First-principles data

Crystal, Symmetry, Case, Theory, Remark, Volume per atom [Å^3/atom], experimental value
Ba₂AuCuP₂, P-6m2, under an applied pressure of 6 GPa, DFT-PBEsol, -, 22.0, -
Pd₄In, Imma, -, DFT-r2SCAN, -, 16.0, -
TiAgAl₃, P3m1, -, DFT-r2SCAN, -, 18.0, -
MoP2, Cmc21, -, MACE-MPA-0 (machine-learned potential), -, 14.3, -
wolframite-type GaTaO4, P2/c, -, DFT-PBEsol, -, 10.6, -
Hf6CuGa2, P-62m, -, AM05, -, 18.8, -
LaOs₂Hg₂C, P4/mmm, -, OFR2, -, 18.1, -
NpSn₃, P4/mmm, +1.5% biaxial strain parallel to (100), DFT-PBEsol, -, 24.2, unstrained NpSn3 (Pm-3m): volume 24.77 Å³/atom (diffraction)
ZnCoO₂, Pmmm, -, rigid-ion Morse (force field), doubtful, 9.3, -
NiAs-type CrTe, -, -, DFT-r2SCAN, -, 23.7, volume 21.31 Å³/atom (diffraction)
LiAgTlAlS4, I-4, -, DFT-PBEsol, -, 21.9, -
Ni, Fm-3m, uniaxial strain ∥ [111]: +0.75%, MEAM (force field), -, 11.0, "unstrained Ni (Fm-3m): volume 10.94 Å³/atom (293 K, diffraction)"
MgNiO₂, Pmmm, -, rigid-ion Morse (force field), -, 9.4, -
CsCl-type PbSe, -, under an applied pressure of 2 GPa, GFN1-xTB (tight binding), -, 22.4, "PbSe (Fm-3m) at ambient pressure: volume 28.45 Å³/atom (120 K, diffraction)"
Zr₂MoAu, P4/mmm, -, MACE-MPA-0 (machine-learned potential), -, 19.2, -
In₄N₃P, Pm, -, MS0, -, 18.0, -